First-principles data

- CrF3 (chromium(III) fluoride) (space group C2/m): r2SCAN+U+rVV10 calculated smallest direct band-gap energy Eg,dir 3.53 eV
- PmCl2F (space group R3m): HSE06 (remark: 4f levels left out) calculated smallest direct band-gap energy Eg,dir 5.87 eV
- CsTlIBr (space group R3m): r2SCAN+rVV10 calculated smallest direct band-gap energy Eg,dir 3.41 eV, bandgap calculated with spin–orbit coupling (SOC) 3.07 eV
- SrIn2O4 (space group Pnma): GW (G0W0@r2SCAN) calculated smallest direct band-gap energy Eg,dir 3.91 eV, quasi-particle pole strength at the valence band top 0.77, quasi-particle pole strength at the conduction band bottom 0.83, bandgap calculated with spin–orbit coupling (SOC) 3.86 eV, calculated minimum vertical band gap in the presence of SOC 3.91 eV; vs measured: band gap = 3.6 eV (tunnel structure), optical gap = 3.8 eV (from a Tauc plot, at an unstated temperature, by diffuse reflectance, on a powder)
- TlAg2CrF8 (space group P2/m): HSE06 calculated smallest direct band-gap energy Eg,dir 2.11 eV, bandgap calculated with spin–orbit coupling (SOC) 2.09 eV
- KHg2F8 (space group C2/m): HSE06 calculated smallest direct band-gap energy Eg,dir 0.22 eV, bandgap calculated with spin–orbit coupling (SOC) 0.19 eV
- Ca4NBr5 (space group C2/m): HSE06 calculated smallest direct band-gap energy Eg,dir 3.82 eV, bandgap calculated with spin–orbit coupling (SOC) 3.78 eV
- Li5TaO5 (space group C2/c): GW (G0W0@r2SCAN) calculated smallest direct band-gap energy Eg,dir 6.46 eV, quasi-particle pole strength at the valence band top 0.78, quasi-particle pole strength at the conduction band bottom 0.86, bandgap calculated with spin–orbit coupling (SOC) 6.39 eV, calculated minimum vertical band gap in the presence of SOC 6.46 eV
- K2Hg3Si2S8 (space group C2): HSE06 calculated smallest direct band-gap energy Eg,dir 3.08 eV, bandgap calculated with spin–orbit coupling (SOC) 2.43 eV, calculated minimum vertical band gap in the presence of SOC 3.07 eV
- double perovskite Ca2CrTaO6: r2SCAN+U calculated smallest direct band-gap energy Eg,dir 2.91 eV, bandgap calculated with spin–orbit coupling (SOC) 2.81 eV
- thortveitite-type lutetium pyrosilicate: HSE06 calculated smallest direct band-gap energy Eg,dir 6.54 eV, bandgap calculated with spin–orbit coupling (SOC) 6.46 eV; vs measured: optical gap = 7.15 eV (10 K, exciton peak in synchrotron VUV luminescence excitation)
- Cs2Y2NpS6 (space group C2/m): r2SCAN+rVV10 calculated smallest direct band-gap energy Eg,dir 1.52 eV, bandgap calculated with spin–orbit coupling (SOC) 1.35 eV